DFT results

LaTi2TaO8 (space group I-4m2); r²SCAN (remark: doubtful); direction-averaged hole mass m$_h$ (harmonic mean) 1.279 m_e
copper gallium sulfide (space group R$\bar{3}$m); HSE06; calculated min. direct gap 2.498 eV; direction-averaged hole mass m$_h$ (harmonic mean) 0.575 m_e [measured: CuGaS2 (chalcopyrite, I-42d): hole mass = 0.69 m_e; CuGaS2 (I-42d): band gap = 2.47 eV (295 K, E0(A) transition)]